Calculated properties

Task: estimate the r2SCAN result for La₂Lu₂Ge₂O in #139.
Answer: electronic density of states near the Fermi level (within about 0.4 eV) 0.685 states/eV per atom

Task: estimate the revTPSS result for OsAl₂ in #62 (remark: doubtful: it includes the strain energy of another functional's geometry).
Answer: formation energy from the elements -0.42 eV per atom

Task: estimate the r2SCAN result for Sr3Ca3SeTeS4 in P1 (1 + 1 superlattice) (remark: doubtful).
Answer: electron effective mass 0.41 m₀

Q: What does PBEsol give for CoNiCuAl₃ in #47 ((1+1) SL)?
A: The net magnetic moment μ is 0.05 μB/atom.

Task: estimate the r2SCAN result for TiTaCN in #12.
Answer: average volume per atom 10.4 A^3/atom

Q: What does PET-OMat-S (machine-learned potential) give for layered hexagonal MgMoN₂?
A: The formation energy from the elements is -0.95 eV per atom.

Task: estimate the PET-OMat-S (machine-learned potential) result for L12 TaCo3 in Pm-3m.
Answer: average volume per atom 12.0 A^3/atom
In experiments on it, the volume is 12.36 Å³/atom (diffraction).

Q: What does PBEsol give for MgCd₂Al in #63 (remark: doubtful: the k-mesh, or the interpolation on it, may be too coarse)?
A: The electronic density of states near the Fermi level (within about 0.4 eV) is 0.343 states/eV per atom.

Task: estimate the MEAM (force field) result for MnCr in #123 ((3+3) SL).
Answer: average volume per atom 12.2 A^3/atom

Task: estimate the HSE06 result for Ga₂S₂Te in #109.
Answer: average volume per atom 26.1 A^3/atom

Q: What does PBEsol give for CsRbH₂Te₂ in #11 ((2+2) SL)?
A: The directionally averaged hole effective mass (harmonic mean) is 0.684 m₀.

Task: estimate the optPBE-vdW result for ZnCoPd₆ in #187 ((1+1) SL) (remark: doubtful: it includes the strain energy of another functional's geometry).
Answer: formation energy from the elements -0.08 eV per atom

Q: What does DD-PBE0 give for zinc-blende boron phosphide?
A: The calculated electronic band gap is 1.81 eV.
Experimentally, it has a band gap of 2.0 eV (adamantine, 300 K).

Task: estimate the LDA (VWN) result for Eu₂Ir₃Pt in #166.
Answer: calculated electronic band gap 0.00 eV

Q: What does LDA give for VPdAu in #59 ((2+2) SL) (remark: doubtful: it includes the strain energy of another functional's geometry)?
A: The formation energy from the elements is -0.18 eV per atom.

Task: estimate the r2SCAN+D3(BJ)-ATM result for ZrNbMo₂SiGe in #4 ((2+2) SL).
Answer: average volume per atom 16.3 A^3/atom

Q: What does HSE06 give for Nb₃Te in #223?
A: The average volume per atom is 17.9 A^3/atom.

Task: estimate the TPSS result for HfRh₂P₂ in #164.
Answer: electronic density of states near the Fermi level (within about 0.4 eV) 0.511 states/eV per atom

Task: estimate the r2SCAN result for manganese disulfide (MnS₂) in #164.
Answer: maximum local spin moment 3.098 μ_B
In experiments on MnS2 (Pa-3), the ordered moment is 5 μB (for Mn, 4.2 K).

Task: estimate the LDA result for Fe₃Ir in #194.
Answer: electronic density of states near the Fermi level (within about 0.4 eV) 1.291 states/eV per atom

Task: estimate the PBEsol result for BaSrCa4SeTe5 in Cm (1 + 1 superlattice).
Answer: directionally averaged hole effective mass (harmonic mean) 0.334 m₀

Task: estimate the r2SCAN result for TaTi in #164 ((2+2) SL).
Answer: calculated electronic band gap 0.00 eV

Task: estimate the r2SCAN+rVV10+SOC result for a sheet of MnSeTe.
Answer: electronic density of states near the Fermi level (within about 0.2 eV) 0.342 states/eV per atom, maximum local spin moment 3.483 μ_B and largest single-atom μ_orb (magnitude) 0.039 μ_B

Task: estimate the PBEsol result for strontium peroxide (SrO₂) in #15.
Answer: electron effective mass 1.03 m₀